Computed values

La$_{4}$IrRh$_{3}$Au$_{2}$ [Cm], +2.25% uniaxial strain along [100] by r²SCAN+SOC -> density of states within about 0.2 eV of the Fermi energy 0.607 states/eV per atom
In$_{2}$Al$_{2}$PAs$_{3}$ [Cmm2], -1.5% biaxial strain in the (001) plane by mBEEF -> energy relative to the unstrained structure 4.213 meV per atom, mean in-plane normal stress in the tension-positive convention -1.696 GPa
C$_{28}$H$_{14}$Cl$_{2}$N$_{4}$ [P$\bar{1}$] by M06-SX -> calculated band gap E$_{g}$ 0.5 eV
La$_{3}$CuPbSe$_{7}$ [P6$_{3}$] by r²SCANh -> calculated smallest direct gap 1.184 eV
Ba$_{2}$ZrBiO$_{6}$ [P2$_{1}$/c] by r²SCAN (remark: doubtful) -> mean atomic volume 16 Å3/atom
TiSn3S6Se2 [C2], +1.6% biaxial strain in the (100) plane by PET-OMat-S (machine-learned potential) -> mean atomic volume 25 Å3/atom
VAu$_{5}$Ag$_{2}$ [I4/mmm] by PBEsol -> density of states within about 0.2 eV of the Fermi energy 0.697 states/eV per atom, DOS spin polarization near E$_{F}$ 51.44 %, maximum atom-resolved spin moment 2.146 μ_B, local orbital moment on the most magnetic species 0.077 μ_B, arithmetic mean of the Voigt and Reuss shear moduli 39.61 GPa, Young's modulus E in the Hill approximation 109.5 GPa
ScNi$_{2}$Ga [Cmcm] by PBEsol -> mean atomic volume 14 Å3/atom [measured: ScNi2Ga (Fm-3m): volume 13.67 Å³/atom (diffraction)]
AuTlCl$_{4}$ [C2/m], on the lattice of AuTlBr4 by r²SCAN+rVV10 (remark: doubtful) -> conduction-band effective mass 1.39 m0
Li$_{5}$AgSe$_{4}$ [C2/m] by SCAN -> reflectivity at 589 nm 22.30 %, optical constant n at 589 nm 1.417, absorption index k at 589 nm 1.206, optical constant n at 193 nm 2.182, absorption index k at 193 nm 1.117
Ba$_{4}$BiI$_{5}$ [Immm], +1.12% shear strain between [010] and [001] by GW (G0W0@r²SCAN) -> calculated band gap E$_{g}$ 2.5 eV
GaSb$_{2}$Se [C2/m] by HSE12s -> calculated band gap E$_{g}$ 0.6 eV
Pb$_{3}$Hg$_{2}$S$_{4}$Te [R3m] by r²SCAN -> unit-cell parameter a 4.189 Å, c-axis lattice parameter 50.87 Å, density 8.238 g cm⁻³, average nearest-neighbour interatomic distance 2.911 Å, shortest center-to-vertex distance in the Hg coordination polyhedron 2.813 Å, maximum first-shell bond length around mercury 2.998 Å
Ca$_{3}$In$_{3}$Si$_{2}$TaO$_{14}$ [P321] by HSE06 -> conduction-band effective mass 0.51 m0
SnGe$_{6}$Se$_{3}$Te$_{4}$ [R3m], +1.5% biaxial strain in the (0001) plane by HSE06 -> calculated band gap E$_{g}$ 0.5 eV
TiPtAl$_{2}$ [P4/mmm] by LDA -> ΔE$_{f}$ -0.7 eV atom⁻¹